Calculated properties

With r2SCAN+SOC, we obtain for iron monoaluminide [Imma, #74] (P = 2 GPa) a DOS near EF (about ±0.2 eV) of 0.553 states/eV per atom, a largest local magnetic moment (spin contribution) of 2.349 μ_B and a magnitude of the largest atomic orbital magnetic moment of 0.053 μ_B. Measurements on FeAl (Pm-3m) at ambient pressure find an ordered moment of 0 μB (for Fe).
With r²SCAN, we obtain for Ti2HfVGe2 [P-4m2, #115] a DOS near EF (about ±0.2 eV) of 0.795 states/eV per atom.
Calculations on Y2ZrAl6 [P6/mmm, #191] (at the lattice parameters of Sc2ZrAl6) with PBEsol yield a DOS near EF (about ±0.2 eV) of 0.308 states/eV per atom.
With LDA, we obtain for TiMo2B4 [Immm, #71] a DOS near EF (about ±0.2 eV) of 0.358 states/eV per atom.